DFT (r2SCAN) predicts that potassium niobium vanadium oxide (KNbV₂O₈) in R3̄, #148 has a net magnetic moment of 0.00 μB/atom.

DFT-PBEsol predicts that a two-dimensional structure of tin sulfide (SnS₂) (uniaxially strained by +4% along a shortest lattice vector, transverse dimensions unchanged) (remark: without LO-TO splitting) has a highest zone-center phonon frequency of 344 cm-1.

DFT-PBEsol predicts that tausonite (SrTiO₃) (remark: without LO-TO splitting) has a highest zone-center phonon frequency of 536 cm-1. Measurements on SrTiO3 (Pm-3m) find a highest zone-centre phonon of 546 cm⁻¹ (cubic perovskite, earlier experimental reports).

SevenNet-l3i5 (machine-learned potential) predicts that TlSrWNbO₆ in F4̄3m, #216 has a volume of 13.9 Å³/atom.

DFT-PBEsol gives lithium gallium selenide (LiGaSe₂) in Ibam, #72 a volume of 21.4 Å³/atom. When LiGaSe2 (Pna21) is measured, the volume is 22.98 Å³/atom (diffraction).

vdW-DF-cx gives ordered NbW₀.₅Mo₀.₅O₄ in Cmm2, #35 a theoretical band gap of 0.00 eV.

MACE-MPA-0 (machine-learned potential) predicts that palladium nickel silicide (PdNi₂Si₃) in P4mm, #99 has an elastic constant C44 of 75.56 GPa.

MACE-MPA-0 (machine-learned potential) predicts that spinel Sc₂ZnO₄ has a formation energy of -3.06 eV/atom.

rigid-ion Morse (force field) predicts that ZrSi₂O₆ in C222, #21 (under biaxial strain of +1.2% in the (001) plane) has a volume of 17.8 Å³/atom.

HSE06@PBE predicts that potassium sodium chloride (K₂NaCl₃) in P3̄m1, #164 (under biaxial strain of -1.5% in the (0001) plane) has a theoretical smallest direct gap of 6.501 eV.

DFT-PBEsol gives zincblende Si₀.₅Ge₀.₅ a bulk modulus of 81 GPa.

HSE06@PBE predicts that Y₃Si₆N₁₁ in P4bm, #100 has a theoretical band gap of 4.43 eV.

DFT-PBEsol gives iron nickel boride (FeNiB₂) in Pmc2₁, #26 a longest distance from Ni to its first shell of neighbours of 2.150 Å.

DFT-PBEsol predicts that Cu2ZnO4 in I41/a (-1% biaxial strain in the (110) plane) has a volume of 10.1 Å³/atom.

DFT-PBE predicts that ordered Mg₀.₅Zn₀.₅O in P3m1, #156 (under biaxial strain of -1% in the (101̄0) plane) has a lattice constant c of 5.156 Å, a density of 4.156 g/cm³, a mean distance to the nearest neighbour of 1.989 Å, a shortest distance from Zn to its first shell of neighbours of 2.002 Å, a longest distance from Zn to its first shell of neighbours of 2.004 Å and a strain normal to the (10-10) plane of 1.002 %.

DFT (r2SCAN) gives niobium phosphide (NbP) in I4₁md, #109 (under biaxial strain of +1% in the (001) plane) (remark: without LO-TO splitting) a highest zone-center phonon frequency of 387 cm-1. In the lab, unstrained NbP (non-centrosymmetric body-centred tetragonal (NbAs type), I41md) shows a highest zone-centre phonon of 389.2 cm⁻¹ (single crystal, 300 K, polarized micro-Raman).